Calculated properties

Within r2SCAN, tetragonal Pd4S (space group P-42_1c) (ε_[110] = +1%, uniaxial) (remark: without LO-TO splitting) is found to have a highest-frequency Γ mode without LO–TO splitting of 320 cm-1.

hexagonal PtNi5 (space group P-6m2) (lattice fixed to that of CoNi5) was studied in WC, where its near-Fermi-level density of states (DOS, window half-width ≈ 0.2 eV) equals 1.821 states/eV per atom, its spin polarization near the Fermi level equals -79.91 % and its maximum local spin moment equals 0.683 μB.

Within PBEsol, triclinic AgCuIn2SeS3 (space group P1) is found to have a polycrystalline shear modulus in the Voigt-Reuss-Hill approximation of 20.07 GPa, a Hill Young's modulus EH of 54.68 GPa, a largest normal-mode wavenumber at the simulation cell's Brillouin-zone center of 307.1 cm-1, an alloy formation enthalpy from the I-4 parent compounds AgCuIn2Se4 and AgCuIn2S4 of 1.758 meV per atom, a VRH Poisson's ratio of 0.362 and a polycrystalline P-wave velocity of 4.230 km/s.

Within r2SCAN, Cu2SiSe3 (space group Imm2) (at 2 GPa) (remark: without LO-TO splitting) is found to have a highest-frequency Γ mode without LO–TO splitting of 440 cm-1.

Within HSE06, tetragonal Pt8NiPd (space group P4/m) is found to have a near-Fermi-level density of states (DOS, window half-width ≈ 0.2 eV) of 0.494 states/eV per atom, a spin polarization near the Fermi level of -40.12 % and a maximum local spin moment of 1.475 μB.

Within PBEsol, orthorhombic Au2Ag3 (space group Immm) is found to have a lowest ω_opt(Γ) (< 0 if imaginary) of 50.05 cm-1.

tetragonal AgCuAl2S4 (space group I-4) was studied in PBEsol, where its V/N equals 19 Å³ per atom.

Within r2SCAN, rhombohedral ScZn2SbO6 (space group R3) is found to have a V/N of 11 Å³ per atom.

Within PET-OMat-S (machine-learned potential), tetragonal Hf2TiNbGe2 (space group P-4m2) is found to have a ΔEf of -0.7 eV atom⁻¹.

tetragonal GaAl4N5 (space group I-4) was studied in LDA, where its directional harmonic mean hole mass ⟨1/mh*⟩⁻¹ equals 0.630 mₑ.

MgBeSi2As4 (space group I-4) was studied in PBEsol, where its V/N equals 21 Å³ per atom.

tetragonal MgB2S4 (space group I4/m) was studied in r2SCAN, where its average ε∞ equals 5.007, its orientationally averaged refractive index in the long-wavelength limit equals 2.238 and its optical birefringence (extraordinary minus ordinary) equals 0.229.

CrB-type CaSi (ε_[100] = -3%, uniaxial) was studied in PBEsol, where its V/N equals 23 Å³ per atom. Experimentally, unstrained CaSi (Cmcm) has a volume of 24.22 Å³/atom (diffraction).

trigonal SnGeSi (space group P3m1) (-1% biaxial strain parallel to (0001)) was studied in GFN1-xTB (tight binding), where its V/N equals 26 Å³ per atom.

Within HSE06, rhombohedral LaScSe2 (space group R3m) is found to have a lowest ω_opt(Γ) (< 0 if imaginary) of 121.7 cm-1.

Within evGW0@PBEsol, YScO3 (space group R3c) is found to have a calculated bandgap energy of 6.7 eV. Experiment gives YScO3 (phase not stated) a band gap of 5.8 eV (film, co-sputtered on Ge).

Within PBEsol, Ba2CaSnTe4 (space group P2/m) (remark: without LO-TO splitting) is found to have a highest-frequency Γ mode without LO–TO splitting of 171 cm-1.

trigonal Ge3S3Se2Te (space group P3m1) was studied in SevenNet-l3i5 (machine-learned potential) (remark: doubtful: it includes the strain energy of another functional's geometry), where its ΔEf equals -0.1 eV atom⁻¹.

Within rMS-RPBEl, orthorhombic Zr4IrCu (space group Cmmm) is found to have a ΔEf of -0.4 eV atom⁻¹.

Within HSE06, MgCd3Hg2Se2Te4 (space group P1) is found to have a calculated bandgap energy of 1.1 eV.

Within WC, tetragonal BeCdGe2As4 (space group I-4) (remark: doubtful: the gap is so narrow that the bands may be inverted) is found to have an electron effective mass of 0.03 mₑ.

Within HSE06, orthorhombic YBi3O4Se2 (space group Amm2) (-0.5% biaxial strain parallel to (001)) is found to have a calculated direct band gap of 2.596 eV.

L21 MnRh2Ti was studied in SevenNet-0 (machine-learned potential) (remark: without LO-TO splitting), where its highest-frequency Γ mode without LO–TO splitting equals 173 cm-1.

Within LDA, rhombohedral Y2SbSe (space group R-3m) is found to have a near-Fermi-level density of states (DOS, window half-width ≈ 0.2 eV) of 0.369 states/eV per atom, a mean Fermi velocity ⟨vF⟩ of 6.585 10⁵ m/s, a polycrystalline shear modulus in the Voigt-Reuss-Hill approximation of 46.78 GPa, a Hill Young's modulus EH of 117.5 GPa, an elastic modulus C11 of 137.8 GPa and an elastic modulus C12 of 39.34 GPa.

Within HSE06, rhombohedral YNiAuZn (space group R3m) (lattice fixed to that of YNiCuZn) (remark: without LO-TO splitting) is found to have a highest-frequency Γ mode without LO–TO splitting of 236 cm-1.

monoclinic TiRhAg (space group C2/c) was studied in r²SCAN+SOC, where its near-Fermi-level density of states (DOS, window half-width ≈ 0.2 eV) equals 0.461 states/eV per atom.

Within r²SCAN+SOC, tetragonal Au3Cd2 (space group I4/mmm) is found to have a near-Fermi-level density of states (DOS, window half-width ≈ 0.2 eV) of 0.260 states/eV per atom.

trigonal RaMgPH (space group P3m1) was studied in HSE06 (remark: without LO-TO splitting), where its highest-frequency Γ mode without LO–TO splitting equals 1017 cm-1.

Within vdW-DF, γ-Ni2SiO4 is found to have a V/N of 10 Å³ per atom. Measurements on it find a volume of 9.30 Å³/atom (293 K, diffraction).

Within r2SCAN, Al4PAs2Sb (space group P-42m) (-1.2% uniaxial strain along [110]) is found to have a V/N of 24 Å³ per atom.

Within MACE-MPA-0 (machine-learned potential), rhombohedral Ti3VC2 (space group R-3m) is found to have a polycrystalline shear modulus in the Voigt-Reuss-Hill approximation of 60.75 GPa, a Hill Young's modulus EH of 159.7 GPa, an elastic modulus C11 of 303.5 GPa, an elastic modulus C12 of 97.10 GPa, an elastic modulus C13 of 81.70 GPa and an elastic modulus C33 of 195.2 GPa.

Sr3STe2 (space group P-3m1) was studied in optB88-vdW, where its electron effective mass equals 0.36 mₑ.